How well do first-principles methods describe ZrSb2 (Pnnm)?

Volume: calculated: r2SCAN+rVV10 24.47 Å³/atom; r²SCAN 24.77 Å³/atom | expt.: 24.13 Å³/atom (diffraction)